rock-salt scandium phosphide (Fm-3m) was studied in DFT (r2SCAN), where its volume equals 18.8 Å³/atom. Measurements on it find a volume of 18.74 Å³/atom (diffraction).
Cs2Rb2RuO4 (C2/m) was studied in DFT (r2SCAN), where its volume equals 22.8 Å³/atom.
La2NiO4 (I4/mmm) was studied in r²SCAN+U+rVV10, where its volume equals 13.4 Å³/atom. When it is measured, the volume is 13.61 Å³/atom (diffraction).
Within hybrid DFT (HSE06), Hg2InF5 (C2/m) is found to have a volume of 18.3 Å³/atom.
Within r²SCAN+rVV10, thallium monoselenide (TlSe) (Fm-3m) is found to have a volume of 26.6 Å³/atom. Measurements on TlSe (I4/mcm) find a volume of 28.02 Å³/atom (diffraction).
Within r²SCAN+rVV10, Rb2V2OS2 (I4/mmm) is found to have a volume of 20.0 Å³/atom.
RhO(OH) (Pmn21) was studied in DFT (r2SCAN), where its volume equals 8.2 Å³/atom.
CrAsS (Pmn21) was studied in DFT (r2SCAN), where its volume equals 17.9 Å³/atom.
NaLaEuF6 (P3) was studied in DFT (r2SCAN), where its volume equals 14.1 Å³/atom.
Within r²SCAN+D4, P2O2F4 (P21/m) is found to have a volume of 15.1 Å³/atom.
Mn3Co3Al2 (Pn-3m) was studied in DFT (r2SCAN), where its volume equals 12.0 Å³/atom.
Within r²SCAN+rVV10, TiRuF6 (R-3) is found to have a volume of 12.3 Å³/atom.
Within r²SCAN+rVV10, Li2RhCdIn (R3m) is found to have a volume of 16.6 Å³/atom.
Within DFT (PBE), alpha-zirconium is found to have a volume of 23.4 Å³/atom. Experiment gives it a volume of 23.28 Å³/atom (diffraction).
ThNi2P2 (P4/nmm) was studied in DFT (r2SCAN), where its volume equals 15.1 Å³/atom.
Within r²SCAN+U, NaLaV2O6 (P4mm) is found to have a volume of 11.2 Å³/atom.
sodium tetrathiovanadate (Na3VS4) (I-43m) was studied in DFT (r2SCAN), where its volume equals 21.7 Å³/atom. In the lab, Na3VS4 (P-421c) shows a volume of 22.65 Å³/atom (293 K, diffraction).
Within PBE+U, LiCrVO4F (P-1) is found to have a volume of 12.1 Å³/atom.
ScRh2Sb (Fm-3m) was studied in DFT (PBE), where its volume equals 16.9 Å³/atom.
Fe3Zn (P63/mmc) was studied in DFT (r2SCAN), where its volume equals 12.2 Å³/atom.
Within r²SCAN+rVV10, rutile (titanium dioxide) is found to have a volume of 10.3 Å³/atom. In experiments on it, the volume is 10.41 Å³/atom (diffraction).
Rb2KGaF6 (Fm-3m) was studied in DFT-LDA, where its volume equals 15.8 Å³/atom.
NaAgPO4 (Pccm) was studied in DFT (r2SCAN), where its volume equals 14.7 Å³/atom.
Within DFT (r2SCAN), calcium superoxide (Ca(O2)2) (C2) is found to have a volume of 15.0 Å³/atom.